First-principles data

When rhombohedral Zr₃TeSe₂ (space group R32, #155) is calculated with r²SCAN, the energy of formation is -1.34 eV per atom.
When Zr4PN2 (space group Cmcm) is calculated with r2SCAN+rVV10, the density of states within about 0.4 eV of the Fermi level is 0.440 states/eV per atom.
When Cd_Ga in tetragonal CaZn₂GaSi (space group I-4m2, #119) (1 out of 5) is calculated with r²SCAN, the substitution energy is 0.41 eV.
We ran PBEsol on V_I (q = 0) (site 2 of 2) in orthorhombic NbCl₂I₂ (space group Immm, #71) (periodic cell with 40 atoms) and found that its net spin moment of the cell is 0.974 μB and its largest spin moment on one atom is 0.202 μB.
When CsVCl6 (space group F-43m) is calculated with r²SCAN (remark: doubtful), the mean electron mass is 2.81 electron masses.
We ran r²SCAN on tetragonal NbPd₄ (space group I4/m, #87) and found that its energy of formation is -0.37 eV per atom.
When the (001) surface of CoVO4 (space group C2/m) (17.8 Å film) is calculated with HISS, the ionization potential is 8.38 eV.
When a neutral Se vacancy (site 9 of 9) in Hf4TaSSe9 (space group P1) (30-atom cell, from the pure elements) is calculated with rVV10, the defect formation energy is 3.00 eV.
When TiRhZn (space group P-3m1) is calculated with PBEsol, the density of states within about 0.2 eV of the Fermi level is 0.557 states/eV per atom, the shear modulus (Hill average) is 46.70 GPa, the Young's modulus (Hill average) is 128.7 GPa, the elastic constant C11 is 285.7 GPa, the elastic constant C12 is 131.9 GPa and the elastic constant C13 is 111.8 GPa.
When a two-dimensional crystal of rhombohedral InTe (indium monotelluride) (space group R-3m, #166) (3L) is calculated with vdW-DF2, the cleavage energy is 0.21 J/m².
When a tetragonal Ir₄Cu(101) slab (space group I4/m, #87) (9.6 Å thick film) is calculated with MACE-MPA-0 (machine-learned potential), the surface energy is 2.66 J/m².
When orthorhombic Zr₂Sn (space group Pnma, #62) is calculated with LDA, the density of states within about 0.4 eV of the Fermi level is 0.896 states/eV per atom.
We ran r²SCAN on a monoclinic Ni₅O₈(100) slab (space group C2/m, #12) (9.0 Å thick film) (remark: not the ground state) and found that its surface energy is 0.73 J/m².
When Oᵢ (q = 0) in trigonal Ca₂Pd₆Sn (space group P-3, #147) (27-atom supercell, referenced to the pure elements) is calculated with TM (remark: doubtful: it includes the strain energy of another functional's geometry), the defect formation energy is -1.58 eV.
When tetragonal Nb₄Ru₅Zn (space group P4/mmm, #123) is calculated with r²SCAN, the energy of formation is -0.30 eV per atom.
When a tetragonal LaRuPdSi₂(100) slab (space group I-4m2, #119) (8.2 Å thick film) is calculated with vdW-DF2 (remark: doubtful: it includes the strain energy of another functional's geometry), the surface energy is 1.19 J/m².
When LaNiCu2 (space group P-1) is calculated with SG4, the density of states within about 0.2 eV of the Fermi level is 0.578 states/eV per atom.
We ran r2SCAN+D3(BJ) on Cl_Se in tetragonal Ti₃Se₂ (space group I4/mmm, #139) (1 out of 10) and found that its lattice constant a is 3.339 Å, its lattice constant c is 16.27 Å, its mean distance from the doped site to its 5 nearest neighbours is 2.551 Å and its change in volume per atom is -0.676 %.
When V_O (q = 0) (5-fold site) in tetragonal Ba₂CuWO₆ (space group I4/mmm, #139) (30-atom supercell, referenced to the pure elements) is calculated with optPBE-vdW (remark: doubtful: it includes the strain energy of another functional's geometry), the defect formation energy is 3.40 eV.
When the (100) surface of NiBiTe (space group Pmn21) (11.9 Å film) is calculated with HSEsol (remark: doubtful: it includes the strain energy of another functional's geometry), the surface energy is 0.68 J/m².
When a thin film exposing the (10-10) face of RhPdAs (thickness: approx. 11 Å, indexing: ordered cell, substitution: Pt for outermost Pd) is calculated with HISS, the calculated band gap is 0.00 eV.
When PtAl2In2Ga (space group P-4m2) is calculated with r²SCAN, the transverse speed of sound in a polycrystal is 1.952 km/s and the elastic Debye temperature is 239.0 K.
We ran LDA on Fe_Ni in cubic NpNi₂ (space group Fd-3m, #227) (6.25% Fe-doped) (remark: doubtful) and found that its density of states within about 0.4 eV of the Fermi level is 1.984 states/eV per atom, its spin polarisation near the Fermi level is 44.66 %, its net spin moment of the cell is 23.91 μB and its largest spin moment on one atom is 2.763 μB.
When Hf substituting for Zr (13-fold site) in Zr5Ru (space group C2/m) (1 in 30) is calculated with PBEsol, the substitution energy is -0.01 eV.
We ran HSEsol on monoclinic SrYAgSe₃ (space group P2₁/m, #11) and found that its calculated smallest direct gap is 1.666 eV.
When a neutral Co-on-Ir antisite in Ti4Ir2Co (space group R-3m) (28-atom cell) is calculated with PBEsol (remark: doubtful), the net spin moment of the cell is 1.765 μB.
When V_O (q = 0) in cubic Cu₆InO₈Cl (space group Fm-3m, #225) (periodic cell with 32 atoms) is calculated with r²SCAN, the density of states within about 0.4 eV of the Fermi level is 0.458 states/eV per atom.
We ran r²SCAN on VWGe4 (space group P4/mmm) and found that its lattice constant a is 3.290 Å, its lattice constant c is 8.177 Å, its density is 9.853 g/cm³, its mean distance to the nearest neighbour is 2.650 Å and its shortest distance between two atoms is 2.580 Å.
We ran LDA on the (10-10) surface of Y3PdAl3Si2 (space group P-62m) (5.9 Å film) and found that its density of states within about 0.2 eV of the Fermi level is 0.385 states/eV per atom.
When Mn_Bi (5-fold site) in orthorhombic Ba₂Ag₄Bi₃Sb (space group C222, #21) (1 out of 9) is calculated with LDA, the density of states within about 0.4 eV of the Fermi level is 0.354 states/eV per atom, the spin polarisation near the Fermi level is -10.72 %, the net spin moment of the cell is 4.695 μB and the largest spin moment on one atom is 4.301 μB.
When an orthorhombic V₃C₂(010) slab (space group Cmcm, #63) (4.6 Å thick film) is calculated with PET-OMat-S (machine-learned potential), the surface energy is 3.44 J/m².
We ran PBEsol on ilmenite-type magnesium metagermanate and found that its calculated widest gap near the Fermi level is 3.961 eV and its calculated gap between filled and empty levels is 3.961 eV. Experimentally, MgGeO3 (Pbca) has an optical gap of 5.68 eV (polycrystal, 295 K, diffuse reflectance).